Calculated properties

Task: estimate the DFT-HSE06 result for Y3RhAgPdGa3 in P-6.
Answer: density of states N(E) averaged over approximately E_F ± 0.2 eV 0.644 states/eV per atom

Task: estimate the r2SCAN+rVV10 result for 2H-TaS2 in P63/mmc (+2.4% uniaxial strain along [1-100], other dimensions held).
Answer: density of states N(E) averaged over approximately E_F ± 0.2 eV 0.788 states/eV per atom, energy difference ΔE with respect to the unstrained lattice 7.371 meV atom⁻¹ and tension-positive uniaxial stress 4.807 GPa

Task: estimate the DFT-PBEsol result for Al2CoNi5 in I4/mmm.
Answer: density of states N(E) averaged over approximately E_F ± 0.2 eV 0.982 states/eV per atom, spin polarization near the Fermi level -60.38 % and maximum spin magnetic moment on a single atom 1.170 Bohr magnetons

Task: estimate the WC result for HfInPd2 in P4/mmm.
Answer: density of states N(E) averaged over approximately E_F ± 0.2 eV 0.513 states/eV per atom and mean Fermi velocity ⟨v_F⟩ 4.087 10⁵ m/s

Task: estimate the vdW-DF-cx result for Bi2CoIn2Ni in R3m.
Answer: density of states N(E) averaged over approximately E_F ± 0.2 eV 0.524 states/eV per atom

Q: What does r2SCAN+SOC give for CsCl-type iron monoaluminide ((111)-plane biaxial strain: +1.6%) (remark: doubtful: the run may have ended in a false, metastable or unconverged electronic or spin state)?
A: The density of states N(E) averaged over approximately E_F ± 0.2 eV is 1.072 states/eV per atom, the maximum spin magnetic moment on a single atom is 1.984 Bohr magnetons and the maximum absolute local orbital moment is 0.066 Bohr magnetons.
Experimentally, unstrained FeAl (Pm-3m) has an ordered moment of 0 μB (for Fe).

Task: estimate the HISS result for AgCu2Sb4 in R-3m (remark: doubtful).
Answer: density of states N(E) averaged over approximately E_F ± 0.2 eV 0.394 states/eV per atom

Task: estimate the DFT (LDA) result for GePt4Se5 in R-3m (remark: doubtful).
Answer: density of states N(E) averaged over approximately E_F ± 0.2 eV 0.447 states/eV per atom

Q: What does BLYP give for Al2GeO2 in I4/mmm (fixed Sc2GeO2 cell)?
A: The density of states N(E) averaged over approximately E_F ± 0.2 eV is 0.320 states/eV per atom.

Task: estimate the DFT-HSE06 result for Ir6TaW in P-6m2.
Answer: density of states N(E) averaged over approximately E_F ± 0.2 eV 0.311 states/eV per atom

Q: What does DFT (LDA) give for UAl3 in Pm-3m (remark: not the ground state)?
A: The density of states N(E) averaged over approximately E_F ± 0.2 eV is 1.556 states/eV per atom, the spin polarization near the Fermi level is 31.35 % and the maximum spin magnetic moment on a single atom is 1.650 Bohr magnetons.

Q: What does DFT (LDA) give for Al4IrNi2Pt in R-3m?
A: The density of states N(E) averaged over approximately E_F ± 0.2 eV is 0.394 states/eV per atom.

Task: estimate the DFT-HSE06 result for BiLaPd6 in P4/mmm.
Answer: density of states N(E) averaged over approximately E_F ± 0.2 eV 0.239 states/eV per atom

Task: estimate the WC result for β-CoGa.
Answer: density of states N(E) averaged over approximately E_F ± 0.2 eV 0.711 states/eV per atom and mean Fermi velocity ⟨v_F⟩ 2.629 10⁵ m/s

Q: What does DFT (LDA) give for MoTaW5 in Fmm2?
A: The density of states N(E) averaged over approximately E_F ± 0.2 eV is 0.426 states/eV per atom.

Q: What does OFR2 give for Ag2Ga2MgSr in P-3m1?
A: The density of states N(E) averaged over approximately E_F ± 0.2 eV is 0.399 states/eV per atom.

Q: What does WC give for InRh7 in Fm-3m?
A: The density of states N(E) averaged over approximately E_F ± 0.2 eV is 1.076 states/eV per atom.

Q: What does DFT-r2SCAN give for VPt4Si5 in P3m1 (+2.4% biaxial strain in the (0001) plane)?
A: The density of states N(E) averaged over approximately E_F ± 0.2 eV is 0.329 states/eV per atom, the energy difference ΔE with respect to the unstrained lattice is 17.55 meV atom⁻¹ and the average in-plane stress (σ_xx + σ_yy)/2 (tensile > 0) is 7.122 GPa.

Task: estimate the r2SCAN+SOC result for Ir2Pt7 in P-31m.
Answer: density of states N(E) averaged over approximately E_F ± 0.2 eV 1.475 states/eV per atom

Task: estimate the DFT-HSE06 result for RuSi2 in P4/mmm.
Answer: density of states N(E) averaged over approximately E_F ± 0.2 eV 0.177 states/eV per atom and mean Fermi velocity ⟨v_F⟩ 5.059 10⁵ m/s

Task: estimate the AM05 result for IrCu4Al2 in R-3m.
Answer: density of states N(E) averaged over approximately E_F ± 0.2 eV 0.355 states/eV per atom

Task: estimate the r2SCAN+D3(BJ) result for S4Se2Ta2W in P-6m2 ((0001)-plane biaxial strain: -4.5%).
Answer: density of states N(E) averaged over approximately E_F ± 0.2 eV 0.504 states/eV per atom, energy difference ΔE with respect to the unstrained lattice 72.50 meV atom⁻¹ and average in-plane stress (σ_xx + σ_yy)/2 (tensile > 0) -13.73 GPa

Q: What does DFT-r2SCAN give for B3Cr in R-3m?
A: The density of states N(E) averaged over approximately E_F ± 0.2 eV is 0.343 states/eV per atom.

Q: What does SCAN give for B2 RuGa in Pm-3m (+1.5% biaxial strain in the (001) plane)?
A: The density of states N(E) averaged over approximately E_F ± 0.2 eV is 0.819 states/eV per atom, the mean Fermi velocity ⟨v_F⟩ is 5.211 10⁵ m/s, the energy difference ΔE with respect to the unstrained lattice is 6.439 meV atom⁻¹ and the average in-plane stress (σ_xx + σ_yy)/2 (tensile > 0) is 5.080 GPa.